Simulation summary

With DFT (LDA), we obtain for orthorhombic NbNi2 [Cmcm, orthorhombic] (remark: doubtful: it includes the strain energy of another functional's geometry) an E_f of -0.26 eV atom⁻¹.
Calculations on β-Sr2SiO4 [P21/c] with DFT-HSE06 yield a volume per atom of 14.1 Å³ per atom.
Calculations on trigonal Ru2RhAl3 [P-3m1, trigonal] with WC (remark: doubtful: it includes the strain energy of another functional's geometry) yield an E_f of -0.79 eV atom⁻¹.
With DFT-r2SCAN, we obtain for a tetragonal Sc4AgCu(110) slab [P4/mmm, tetragonal] (4.6-Å-thick slab) (remark: doubtful) a D(E) averaged from about 0.2 eV below to about 0.2 eV above EF of 0.900 states/eV per atom and a maximum site-projected spin moment of 0.019 Bohr magnetons.
Calculations on a neutral vacancy on the Sn sublattice (V(Sn)) in tetragonal CrSnO4 [I-4m2, tetragonal] (30-atom simulation cell, with respect to the elemental phases) with DFT-PBEsol yield a defect formation energy of 4.18 eV.
Calculations on a Hg atom occupying an Al lattice site (Hg(Al)) in tetragonal Ca2Ni3AlSi4 [P-4m2, tetragonal] (1/4 substitution) with DFT-PBEsol yield a D(E) averaged from about 0.4 eV below to about 0.4 eV above EF of 0.406 states/eV per atom.
Calculations on a neutral Ar interstitial defect (Ar(i)) in tetragonal Sr2CaCu2 [P4/mbm, tetragonal] (30-atom simulation cell, with respect to the elemental phases) with r2SCAN+SOC (remark: doubtful: it includes the strain energy of another functional's geometry) yield a defect formation energy of 2.61 eV.
With DFT-r2SCAN, we obtain for hexagonal Zr3Pt2NiAl3 [P-62m, hexagonal] a unit cell dimension a of 7.058 angstrom, a c of 3.569 angstrom, a theoretical density of 8.665 g/cm³, an average distance from each atom to its closest neighbor of 2.639 angstrom and a mean Pt–neighbor distance (9 nearest neighbors) of 2.778 angstrom.
Calculations on a neutral F interstitial defect (F(i)) in triclinic GeBiTe3 [P-1, triclinic] (30-atom simulation cell, with respect to the elemental phases) with SevenNet-0 (machine-learned potential) (remark: doubtful: it includes the strain energy of another functional's geometry) yield a defect formation energy of -2.08 eV.
Calculations on a hexagonal CsScS2(11-20) slab [P6_3/mmc, hexagonal] (9.6-Å-thick slab) with DFT-HSE06 yield a calculated Eg (direct) of 2.787 eV.
Calculations on rocksalt CdO with rev-vdW-DF2 yield a volume per atom of 13.3 Å³ per atom. In the lab, it shows a volume of 12.95 Å³/atom (diffraction).
With DFT (LDA), we obtain for Nb2WS6 [C2/m] a calculated band gap of 0.00 eV.
With DFT-r2SCAN, we obtain for a neutral vacancy on the Al sublattice (v(Al)) in orthorhombic V3Al [Cmmm, orthorhombic] (supercell of 36 atoms) an avg. 1NN radial relaxation around the defect (+ outward, − inward) of -0.135 angstrom and a largest displacement of a host atom of 0.179 angstrom.
With SCAN+rVV10, we obtain for a neutral F interstitial in RaHfS3 [Amm2] (30-atom cell, from the pure elements) (remark: doubtful: it includes the strain energy of another functional's geometry) a defect formation energy of -1.97 eV.
Calculations on an Ag atom occupying a Pd lattice site (Ag(Pd)) in tetragonal La2Pd2In [P4/mbm, tetragonal] (1/12 substitution) with DFT-r2SCAN yield an energy of substitution of 1.12 eV.
Calculations on Mn substituting for Cr in Ta2CrB2 [P4/mbm] (1 in 6) with HISS yield a D(E) averaged from about 0.4 eV below to about 0.4 eV above EF of 0.136 states/eV per atom.
Calculations on monoclinic HfTaSe2Te2 [P2/m, monoclinic] with rVV10 (remark: without LO-TO splitting) yield a maximum zone-center phonon frequency (no LO-TO splitting) of 210 cm-1.
With r2SCAN+SOC, we obtain for a Ga atom occupying an Au lattice site (Ga(Au)) in hexagonal Au3Cu2Zn3 [P-62m, hexagonal] (1/9 substitution) a D(E) averaged from about 0.4 eV below to about 0.4 eV above EF of 0.270 states/eV per atom.
With vdW-DF-cx, we obtain for a tetragonal Ag3CuAl3(110) slab [I4mm, tetragonal] (8.4-Å-thick slab) a calculated band gap of 0.00 eV.
With DFT-r2SCAN, we obtain for a neutral N interstitial in Sr5Ge2Si [I4/mcm] (32-atom cell) a largest displacement of a host atom of 0.348 angstrom.
With DFT-HSE06, we obtain for neutral Zn on the Cu site (Zn(Cu)) (site 1 of 4) in tetragonal Cu9ZnGa2 [P4/mmm, tetragonal] (48-atom simulation cell, with respect to the elemental phases) (remark: doubtful: it includes the strain energy of another functional's geometry) a defect formation energy of 0.07 eV.
With DFT-PBEsol, we obtain for a (11-20) film of K2CuCoH6 (about 11 Å thick (on the ordered crystal's own axes), with Br for the outermost H) a calculated Eg (direct) of 0.440 eV.
With r2SCAN+SOC, we obtain for an orthorhombic ordered Mg0.75Zn0.25Ga(100) slab [Immm, orthorhombic] (7.5-Å-thick slab) (remark: doubtful) a D(E) averaged from about 0.2 eV below to about 0.2 eV above EF of 0.348 states/eV per atom.
Calculations on monoclinic ordered Cd0.25Hg0.25Zn0.5Se0.125S0.875 [Pm, monoclinic] with ωB97X (remark: doubtful: it includes the strain energy of another functional's geometry) yield a ΔH_mix relative to CdHgZn2S4 (R3m) and CdHgZn2Se4 (R3m) of -0.520 meV/atom.
With DFT-PBEsol, we obtain for cubic HfAgCu4 [F-43m, cubic] a volume per atom of 13.5 Å³ per atom.
Calculations on orthorhombic Pt7Cu5 [Pmm2, orthorhombic] with DFT-r2SCAN yield a unit cell dimension a of 2.724 angstrom, a lattice parameter b of 8.097 angstrom and a c of 7.534 angstrom.
Calculations on a rhombohedral Sc4Pd2CuIn(10-10) slab [R-3m, rhombohedral] (6.8-Å-thick slab) with HSE12 yield a D(E) averaged from about 0.2 eV below to about 0.2 eV above EF of 0.450 states/eV per atom.
With DSH, we obtain for a neutral vacancy on the F sublattice (V(F)) (site 2 of 3) in triclinic MgAuF5 [P-1, triclinic] (supercell of 28 atoms) a calculated E_LUMO − E_HOMO of 6.231 eV, a total spin magnetic moment of the cell of 1 Bohr magnetons and a maximum site-projected spin moment of 0.585 Bohr magnetons.
Calculations on a neutral vacancy on the Ni sublattice (V(Ni)) in cubic Mg2NiAg [Fm-3m, cubic] (32-atom simulation cell, with respect to the elemental phases) with DFT-HSE06 (remark: doubtful: it includes the strain energy of another functional's geometry) yield a defect formation energy of 0.27 eV.
Calculations on monoclinic GaSi2GeC3N [Pm, monoclinic] with DD-PBE0 yield a calculated band gap of 3.43 eV.
Calculations on the (100) surface of BaSO4 [Pnma] (13.3 Å film) with r2SCAN+D3(BJ)-ATM yield a surface formation energy of 0.76 J/m².
Calculations on monoclinic Ag4Zn [C2/m, monoclinic] with MACE-MPA-0 (machine-learned potential) (remark: without LO-TO splitting) yield a maximum zone-center phonon frequency (no LO-TO splitting) of 143 cm-1.